Calculations on MgZnO2 [P3m1] (2 + 2 superlattice) with rigid-ion Morse (force field) yield a mean atomic volume of 11.8 A^3/atom.
With GGA-PBEsol, we obtain for tetragonal Eu$_{2}$Li$_{2}$Te$_{2}$HF [P$\bar{4}$m2, tetragonal] (1/1 superlattice) a formation energy of -1.66 eV per atom.
Calculations on bct Sn [I4/mmm, tetragonal] with GGA-PBEsol yield a C$_{33}$ of 73.56 GPa, a C$_{44}$ of 14.98 GPa and a ν (Hill average) of 0.394. Measurements on Sn (I41/amd) find a Poisson's ratio of 0.34 (polycrystal, rolled).
With r²SCAN, we obtain for orthorhombic La$_{2}$Y$_{2}$GePTe$_{2}$ [Cmm2, orthorhombic] (2/2 superlattice) a density of electronic states g(E) within roughly 0.4 eV on either side of the Fermi level of 0.290 states/eV per atom.
With PET-OMat-S (machine-learned potential), we obtain for orthorhombic MnFeCo$_{2}$Si$_{2}$ [Pmc2$_{1}$, orthorhombic] (1/1 superlattice) a formation energy of -0.43 eV per atom.
Calculations on orthorhombic CoB [Pnma, orthorhombic] with GGA-PBEsol yield an a-axis length of 5.078 angstrom, a length of lattice vector b of 3.051 angstrom, a length of lattice vector c of 3.882 angstrom, a mass per unit volume of 7.703 g/cm³, an average nearest-neighbor distance of 1.952 angstrom and a mean separation ⟨d⟩ between cobalt and its 7 closest neighbors of 2.090 angstrom. Experimentally, CoB (Pnma) has a = 5.243, b = 3.037, c = 3.948 Å (diffraction, on the paper's own axes) and a density of 7.25 g/cm³ (orthorhombic).
Calculations on α-ZrPt with DFT-LDA (remark: doubtful: it includes the strain energy of another functional's geometry) yield a formation energy of -1.11 eV per atom. When ZrPt (Cmcm) is measured, the formation enthalpy is -190 kJ/mol.
With r²SCAN, we obtain for Zr2InN [R-3m] a computed E$_{gap}$ of 0.00 eV.
Calculations on tetragonal Ga$_{2}$VPO$_{8}$ [P$\bar{4}$, tetragonal] (2/2 superlattice) with r²SCAN yield a formation energy of -2.32 eV per atom.
With HISS, we obtain for orthorhombic Ba$_{2}$Au$_{2}$GaSn [Pmc2$_{1}$, orthorhombic] (1/1 superlattice) a computed E$_{gap}$ of 0.00 eV.
Calculations on monoclinic TiPtGeSi [Pm, monoclinic] with SevenNet-0 (machine-learned potential) yield a VRH shear modulus G of 31.78 GPa, a Hill Young's modulus E$_{H}$ of 88.36 GPa, a maximum zone-centre vibrational frequency of the computational cell of 329.2 1/cm, a ν (Hill average) of 0.390, a v$_{L}$ (polycrystal) of 4.501 km/s and a S-wave velocity of the polycrystalline material of 1.911 km/s.
With GGA-PBEsol, we obtain for orthorhombic CsKAgF$_{5}$ [Pmmm, orthorhombic] (1/1 superlattice) a mean atomic volume of 19.8 A^3/atom.
Calculations on cubic LiNbFeSn [F$\bar{4}$3m, cubic] with GGA-PBEsol yield an electron effective mass of 0.41 m_e.
With TPSS, we obtain for orthorhombic TiB [Pnma, orthorhombic] a density of electronic states g(E) within roughly 0.4 eV on either side of the Fermi level of 0.538 states/eV per atom.
Calculations on NbMoNi6 [P-6m2] (1 + 1 superlattice) with SevenNet-l3i5 (machine-learned potential) yield a VRH shear modulus G of 35.60 GPa, a Hill Young's modulus E$_{H}$ of 101.3 GPa, a maximum zone-centre vibrational frequency of the computational cell of 251.4 1/cm, a ν (Hill average) of 0.423, a v$_{L}$ (polycrystal) of 5.373 km/s and a S-wave velocity of the polycrystalline material of 1.957 km/s.
Calculations on tetragonal LaV$_{2}$Si$_{2}$C [P4/mmm, tetragonal] with r²SCAN yield a density of electronic states g(E) within roughly 0.4 eV on either side of the Fermi level of 0.614 states/eV per atom.